Crystal; Symmetry; System; expt.; Method; Result
orthorhombic SnAg₃; -; -; a = 4.78, b = 5.968, c = 5.184 Å (diffraction, on the paper's own axes), density = 9.93 g/cm³ (Cu3Ti type (oP8)); r2SCAN meta-GGA; "lattice constant a 4.844 Å; lattice constant b 6.005 Å; lattice constant c 5.183 Å; density 9.744 g/cm³; mean distance to the nearest neighbour 2.954 Å; shortest distance from Sn to another atom 2.970 Å"
monoclinic Ti₅Au₇ intermetallic; C2/m, No. 12; -; -; DFT (PBEsol); energy of formation -0.42 eV/atom
tetragonal V₂Fe₂PtNi₃ intermetallic; I4mm, No. 107; -; -; DFT (PBEsol); lowest optical phonon at the zone centre (negative if imaginary) 121.6 cm⁻¹
cubic TiHfYKO₆; F-43m, No. 216; pressurized to 8 GPa; -; GW (G0W0 from HSE06); calculated smallest direct gap 4.420 eV
Y2AuZn3; P4mm; -; -; DFT (PBEsol); energy of formation -0.36 eV/atom
tetragonal ScRuAl₅ intermetallic; P4/mmm, No. 123; -; -; PBEsol+DMFT; calculated band gap 0.00 eV
cubic FePd₇ intermetallic; Fm-3m, No. 225; -; -; MEAM (force field); volume 14.5 Å³/atom
Ca2ZnWO6; R3; -; -; HSE06 hybrid DFT; volume 12.0 Å³/atom